Simulation summary

crystal	space group	system	theory	result	lab value
strontium zirconate	R-3c, no. 167	-	HSE06	calculated smallest direct gap 5.411 eV	-
CsNaTe	P-6m2	-	HSE06	calculated smallest direct gap 2.445 eV; hole mass (harmonic mean over directions) 0.776 m_e; shear modulus (Hill average) 7.52 GPa; Young's modulus (Hill average) 19.13 GPa; elastic constant C11 32.22 GPa; elastic constant C12 14.93 GPa	-
K2Na2MgZn3P4	Fmm2, no. 42	+2% uniaxial strain along [100]	HSE06	calculated smallest direct gap 1.590 eV; energy relative to the unstrained cell 2.044 meV/atom; uniaxial stress, positive in tension 1.463 GPa	-
kesterite copper zinc germanium sulfide	-	+3% biaxial strain in the (110) plane	r2SCAN	calculated smallest direct gap 0.819 eV	unstrained Cu2ZnGeS4 (I-4): band gap = 2.07 eV (300 K, optical transmission)
La2Mn2O3Te2	Immm, no. 71	-	optB86b-vdW	calculated smallest direct gap 0.398 eV	-
NaNO2	C2	-	DD-r2SCANH	calculated smallest direct gap 7.400 eV	NaNO2 (Imm2): optical gap = 3.14 eV (293.15 K, optical absorption edge)
ZnAl4As4S	R3m, no. 160	+2.4% biaxial strain in the (0001) plane	HISS	calculated smallest direct gap 2.605 eV	-
BaAg2SeTe	P3m1, no. 156	-	HSE03	calculated smallest direct gap 1.169 eV	-